Simulation summary

RbNa2CuO2 (I4/mmm)
functional: TASK
calculated band gap: 3.09 eV

orthorhombic MgAg2GeS2Te2 (Fmm2)
functional: hybrid DFT (HSE06)
calculated band gap: 0.67 eV

Pt3Cd (Pm-3m), -1.6% biaxial strain in the (001) plane
functional: DFT (r2SCAN)
calculated band gap: 0.00 eV

cubic InCuPdHf (F-43m), biaxially strained by +3% in the (110) plane
functional: DFT (r2SCAN)
calculated band gap: 0.00 eV

tetragonal SnScTe (P4/nmm), (001) plane strained biaxially by +1%, remaining dimensions unchanged
functional: DFT (PBEsol)
calculated band gap: 0.00 eV

famatinite-type Cu3AsSe4, uniaxial ε_[001] = +1.6%, ε_⊥ = 0
functional: HISS
remark: doubtful
calculated band gap: 0.94 eV
observed: unstrained Cu3AsSe4 (I-42m): band gap 0.88 eV (298 K)

monoclinic Al2GaB2N5 (Cm)
functional: hybrid DFT (HSE06)
calculated band gap: 4.30 eV

ilmenite-type zinc metatitanate
functional: vdW-DF3-opt2
calculated band gap: 3.05 eV
observed: band gap 3.1 eV

monoclinic VB3 (C2/m)
functional: r2SCAN+rVV10
calculated band gap: 0.00 eV

Mg2ZnCdO4 (I-4)
functional: MGGAC
calculated band gap: 2.22 eV

monoclinic lutetium orthotantalate (LuTaO4) (P2/c), uniaxial [010] strain of +1.6%
functional: hybrid DFT (HSE06)
calculated band gap: 6.10 eV

cubic Mg3BaO4 (Pm-3m)
functional: DFT (LDA)
remark: doubtful: the gap is so narrow that the bands may be crossed or inverted
calculated band gap: 0.05 eV

orthorhombic BaCaSiBi (Pmmm)
functional: hybrid DFT (HSE06)
calculated band gap: 0.00 eV

orthorhombic ruthenium diboride
functional: TPSS
calculated band gap: 0.00 eV
observed: band gap 0 eV (a metal, no gap)

orthorhombic PtK2S2 (Cmc21)
functional: revPBE0
calculated band gap: 3.17 eV

monoclinic Lu2YF3Br6 (C2/m), uniaxial [001] strain of -1%
functional: CAM-B3LYP+SOC
calculated band gap: 7.74 eV

Y4Te3SeF4 (Cm)
functional: DFT (PBEsol)
calculated band gap: 0.45 eV

orthorhombic AlGa3As2Sb2 (Pmm2)
functional: HSEsol
calculated band gap: 0.76 eV

orthorhombic Bi2Sn2Mg (Cmc21)
functional: vdW-DF3-opt2
calculated band gap: 0.00 eV

cubic dicesium selenide (Cs2Se) (Fm-3m), lattice fixed to that of Cs2S
functional: hybrid DFT (HSE06)
calculated band gap: 2.85 eV

monoclinic BiSbSiO5 (Cm)
functional: evGW0@r2SCAN
calculated band gap: 4.03 eV

monoclinic Ga2CuLiSe2S2 (C2), biaxially strained by +1.2% in the (010) plane
functional: DFT (r2SCAN)
calculated band gap: 1.66 eV

InN (F-43m)
functional: hybrid DFT (HSE06)
calculated band gap: 0.48 eV
observed: band gap 0.61 eV (zincblende, direct)

Mn2Co3Al (Cmmm), +2.25% biaxial strain in the (100) plane, other dimensions held
functional: DFT (r2SCAN)
calculated band gap: 0.00 eV

MnGa2S4 (I-4)
functional: r2SCAN+SOC
calculated band gap: 2.12 eV
observed: band gap 3.47 eV (single crystal, in the basal plane, spectroscopic ellipsometry)

rhombohedral Sn2Mg (R-3m)
functional: DFT (r2SCAN)
calculated band gap: 0.00 eV

cubic RuZrLiP (F-43m)
functional: hybrid DFT (HSE06)
calculated band gap: 1.81 eV

tetragonal Zn2CdMgTe4 (P-42m)
functional: GW (G0W0 from r2SCAN)
calculated band gap: 2.45 eV

cubic RhTiLiSi (F-43m)
functional: TASK
calculated band gap: 1.33 eV

delta-WN (P-6m2)
functional: optB86b-vdW
calculated band gap: 0.00 eV

KAuO2 (Cmcm)
functional: hybrid DFT (HSE06)
calculated band gap: 3.18 eV

cubic YZn3 (Pm-3m)
functional: DFT (PBEsol)
calculated band gap: 0.00 eV